formula & space group & system & experiment & functional & remark & result \\
\hline
Mg5Zn2O7 & I4/mmm & - & - & PET-MAD-S 1.6+D3(BJ) (machine-learned potential) & - & bulk modulus B0 172 GPa \\
Zn2Ge2P2SbAs & P1 & +1.6% (001) biaxial strain & - & MACE-MPA-0+D3(BJ) (machine-learned potential) & - & lowest Γ-point phonon frequency excluding acoustic modes (imaginary reported as negative) 67.61 cm^-1 \\
Pt2CuGa & P4/mmm & - & - & AM05 & - & formation energy -0.50 eV atom⁻¹ \\
LaAlS2 & P21/m & - & - & DFT (PBEsol) & - & transverse sound velocity vt of the polycrystalline aggregate 3.139 km s⁻¹; Debye temperature from elastic wave velocities 377.1 K \\
Ti3Au & P4/mmm & +2% (001) biaxial strain & unstrained Ti3Au (Pm-3m): volume 17.83 Å³/atom (diffraction) & DFT (PBEsol) & - & V/N 16.5 A^3/atom \\
ZrAg5 & P4/mmm & - & - & DFT (PBEsol) & - & lowest Γ-point phonon frequency excluding acoustic modes (imaginary reported as negative) 65.12 cm^-1; basal-plane resistivity due to electron-phonon scattering at room temperature 12.84 μΩ-cm; phonon-induced electrical resistivity in the c direction at room temperature 22.75 μΩ-cm; electron-phonon coupling strength λ 0.459; electronic MFP λe (T = 300 K) 10.63 nm \\
Be2SbN3 & Cmc21 & - & - & GW (G0W0 from r2SCAN) & - & theoretical band gap 3.40 eV \\
tetradymite-type Sb2SeTe2 & R-3m & +6.75% [1-100]/[0001] shear strain & unstrained Sb2SeTe2 (R-3m): band gap 0.34 eV (296 K, optical transmission) & optPBE-vdW & doubtful: the gap is so narrow that the bands may be crossed or inverted & theoretical minimum direct energy gap 0.037 eV \\